Calculated properties

Crystal  Symmetry  Functional  Result  observed
Ba3YFe2O9  P3m1  HSE  electronic permittivity 5.63; refractive index 2.37; birefringence 0.173; reflectance below the gap 0.166; electronic polarisability 30.5 Å³ per formula unit  -
Ca3SiO5  P63mc  HSE  electronic permittivity 2.88; refractive index 1.70; birefringence 0.000; reflectance below the gap 0.067; electronic polarisability 11.3 Å³ per formula unit  Ca3SiO5 (alite): refractive index = 1.718 (at 589 nm); Ca3SiO5 (hatrurite, R3m): size of the birefringence = 0.006 (at 589 nm, approximate value, natural mineral)
Mg3Fe2O7  Cmc21  r2SCAN+U and HSE06  electronic permittivity 6.97; ionic permittivity 16.2; refractive index 2.64; birefringence 0.286; reflectance below the gap 0.203; electronic polarisability 18.6 Å³ per formula unit  -
Sr2LaCu2GaO7  Ima2  HSE  electronic permittivity 4.22; refractive index 2.05; birefringence 0.150; reflectance below the gap 0.119; electronic polarisability 21.7 Å³ per formula unit  -
ScInSnF6  P3m1  r2SCAN and r2SCAN+rVV10  electronic permittivity 3.11; refractive index 1.76; birefringence 0.095; reflectance below the gap 0.076; electronic polarisability 14.7 Å³ per formula unit; highest polar longitudinal frequency 568 cm-1  -
TiSn2O6  P42/mnm  HSE  electronic permittivity 4.50; refractive index 2.12; birefringence 0.125; reflectance below the gap 0.129; electronic polarisability 13.3 Å³ per formula unit  -
BaSrMo2O8  I-4m2  HSE  electronic permittivity 2.92; refractive index 1.71; birefringence 0.101; reflectance below the gap 0.069; electronic polarisability 20.1 Å³ per formula unit  -
beta-SnS  -  HSE  electronic permittivity 15.4; refractive index 3.92; birefringence 0.901; reflectance below the gap 0.352; electronic polarisability 9.43 Å³ per formula unit  SnS (Pnma): electronic permittivity = 14 (single crystal, along c, 300 K, oscillator fit to polarised far-infrared reflectivity); SnS (orthorhombic): refractive index = 3.6 (single crystal, infrared, extrapolated to zero wavelength, excluding lattice and free-carrier parts, infrared reflection)
CaSc2HfS6  R3  HSE  electronic permittivity 6.22; refractive index 2.49; birefringence 0.016; reflectance below the gap 0.183; electronic polarisability 33.7 Å³ per formula unit  -
LiTaO2  P63/mmc  r²SCAN  electronic permittivity 7.37; ionic permittivity 6.69; refractive index 2.71; birefringence 1.156; reflectance below the gap 0.213; electronic polarisability 6.15 Å³ per formula unit  -
NbO2  P21/c  HSE  electronic permittivity 12.0; refractive index 3.46; birefringence 0.899; reflectance below the gap 0.304; electronic polarisability 6.10 Å³ per formula unit  NbO2 (low-temperature phase (distorted rutile), I41/a): electronic permittivity = 7.2 (in the basal plane, 298 K, IR reflectance oscillator fit)
ZnAs2  I4122  r²SCAN  electronic permittivity 14.3; ionic permittivity 5.63; refractive index 3.78; birefringence 0.173; reflectance below the gap 0.338; electronic polarisability 12.5 Å³ per formula unit  -